Calculated properties

crystal & symmetry & case & functional & remark & result & experiment \\
\hline
Ta3Ti2Tl3 & Amm2, orthorhombic & - & PBEsol & - & E_f 0.27 eV atom⁻¹ & - \\
RhNi2Al4 & C2/m, monoclinic & - & r²SCAN-L & - & mean density of states in a window of roughly ±0.4 eV centred on E_F 0.238 states/eV per atom & - \\
Na2CdCl4 & Cmmm & - & PET-OMAD-S (machine-learned potential) & - & average volume per atom 25.0 Å^3/atom & - \\
BiInS3 & Pnma, orthorhombic & As_{Bi}, 1 out of 8 & HSE06 & doubtful: it includes the strain energy of another functional's geometry & substitution energy E_sub 0.63 eV & - \\
MgCu2O3 & Pmmn, orthorhombic & F_{O} (4-fold site), 1 out of 24 & r²SCAN-L & doubtful: it includes the strain energy of another functional's geometry & substitution energy E_sub -0.66 eV & - \\
PdIn2 & Fddd & - & vdW-DF-cx & - & mean density of states in a window of roughly ±0.4 eV centred on E_F 0.358 states/eV per atom & - \\
HfZrTi2Se8 & - & atomically thin sheet & r2SCAN & - & electron affinity 5.40 eV & - \\
NbCrMo & Imma, orthorhombic & - & r2SCAN & - & average volume per atom 15.5 Å^3/atom & - \\
NiGe & P4/nmm, tetragonal & - & OFR2 & - & mean density of states in a window of roughly ±0.2 eV centred on E_F 0.309 states/eV per atom; Fermi velocity averaged over the Fermi surface 6.025 10⁵ m/s & - \\
Cu2GeS3 & Imm2, orthorhombic & O_{S} (next to 2 Cu and 2 Ge), 1 out of 15 & GAM & - & mean density of states in a window of roughly ±0.4 eV centred on E_F 0.126 states/eV per atom & - \\
FeIr4Al3 & P4/mmm, tetragonal & neutral V_{Ir}, 32 atoms per supercell & PBEsol & - & mean density of states in a window of roughly ±0.4 eV centred on E_F 0.508 states/eV per atom; spin polarization P close to the Fermi level -45.89 %; net magnetic moment of the simulation cell (spin only) 16.11 Bohr magnetons; highest spin moment of any atom 3.155 Bohr magnetons & - \\
HfTaS2Se2 & - & Ti_{Hf} in a sheet, 1 out of 6 & HSE06 & - & computed largest eigenvalue gap in the neighborhood of the Fermi level 0.223 eV; computed HOMO-LUMO gap 0.223 eV & - \\
Ca2VO3 & Immm, orthorhombic & Cl_{O} (site 1 of 2), 1 out of 24 & HSE06 & - & substitution energy E_sub 5.22 eV & - \\
cubic SrTiO3 & - & - & AM05 & - & computed energy gap 1.80 eV & band gap = 3.1 eV (powder, diffuse reflectance) \\
Nb2Si3C5 & P3m1, trigonal & neutral V_{C} (site 2 of 5), 40 atoms per supercell & r2SCAN & - & mean density of states in a window of roughly ±0.4 eV centred on E_F 0.343 states/eV per atom & - \\
Sr2Rh4AgSb3 & P-4m2, tetragonal & Au_{Rh} (site 1 of 3), 1 out of 16 & HSE06 & doubtful: it includes the strain energy of another functional's geometry & substitution energy E_sub 1.36 eV & - \\